Calculated properties

Calculations on Ag4Cd [Immm] with DFT-r2SCAN yield an E$_f$ of 0.0 eV per atom.

Calculations on Ca$_2$MgPAs [No. 36] with PET-OMAD-S (machine-learned potential) (remark: without LO-TO splitting) yield a highest-frequency Γ mode without LO–TO splitting of 349 cm^-1.

With SCAN+rVV10, we obtain for Hf$_2$ZrS$_4$Te$_2$ [No. 156] a volume per atom of 25 Å³ per atom.

Calculations on TiSi$_2$C$_3$ [No. 156] (under 5 GPa pressure) with DFT-PBEsol yield a lowest optical-branch frequency at the BZ center (negative for an imaginary mode) of 42.06 cm^-1.

With rMS-RPBEl, we obtain for Zr$_2$TiPtSi$_4$ [No. 6] (at the lattice parameters of Zr$_2$TiNiSi$_4$) (remark: doubtful: the average over energy may be far from the value at the Fermi level itself, and can even change the other way) a near-Fermi-level density of states (DOS, window half-width ≈ 0.2 eV) of 0.407 states/eV per atom.

With SevenNet-0 (machine-learned potential), we obtain for CoPt2NiSi2 [R3m] (+1.5% biaxial strain in the (0001) plane) (remark: doubtful: it relaxed to a cell whose proportions differ from the given one's by over 8%; without LO-TO splitting) a highest-frequency Γ mode without LO–TO splitting of 335 cm^-1.

With DFT (LDA), we obtain for D03 Fe$_3$Ga (under 6 GPa pressure) a volume per atom of 11 Å³ per atom. Experimentally, Fe3Ga (Pm-3m) at ambient pressure has a volume of 12.67 Å³/atom (diffraction).

Calculations on TiFe$_2$Pb [No. 225] with PET-OMat-S (machine-learned potential) yield a Hill shear modulus of 76.91 GPa, an E$_{VRH}$ of 197.5 GPa, a c$_{11}$ of 240.4 GPa, a c$_{12}$ of 108.4 GPa, a c$_{44}$ of 85.17 GPa and a VRH Poisson's ratio of 0.284.

With DFT-PBEsol, we obtain for BaY [No. 59] a density ρ of 4.826 g cm⁻³, an avg. NN distance r$_{NN}$ of 3.741 Å, an a-axis length of 3.800 Å, a b lattice parameter of 6.040 Å, a c lattice constant of 6.784 Å and an average nearest-neighbor distance at the 12-coordinate Y site of 3.794 Å.

Calculations on VNi [No. 123] with optB86b-vdW yield an E$_f$ of -0.2 eV per atom.

Calculations on MgIn2Te4 [P-42m] with RS-DDH+SOC yield a computed band gap of 1.4 eV.

Calculations on Cd$_3$Zn$_4$Se$_7$ [No. 160] ((0001) in-plane biaxial strain of -2%) with GW (G0W0 from r²SCAN) yield a computed smallest direct gap of 1.693 eV.

With DFT-PBEsol, we obtain for La$_2$SeSF$_2$ [No. 44] a static dielectric constant ε$_0$ of 19.

With PBEsol on HSE06 bands + spin-orbit coupling, we obtain for In$_2$AlP$_3$ [No. 156] an electron mobility averaged over all directions at room temperature of 1920 cm² V⁻¹ s⁻¹, an electron mobility perpendicular to the c axis at room temperature of 1956 cm² V⁻¹ s⁻¹, an electron mobility μ$_e$ in the c direction at room temperature of 1849 cm² V⁻¹ s⁻¹, a hole mobility μ$_h$ at room temperature (averaged over directions) of 180.6 cm² V⁻¹ s⁻¹, a mobility of holes parallel to the basal plane at room temperature of 238.4 cm² V⁻¹ s⁻¹ and a hole mobility parallel to c at room temperature of 64.91 cm² V⁻¹ s⁻¹.

With PBEsol+D3(BJ), we obtain for magnesium telluride [No. 160] ((0001) in-plane biaxial strain of -1%) a volume per atom of 32 Å³ per atom. In experiments on unstrained MgTe (P63mc), the volume is 32.42 Å³/atom (diffraction).

Calculations on Mg2AgAlS4 [I-42m] with r²SCAN+D3(BJ) yield a volume per atom of 22 Å³ per atom.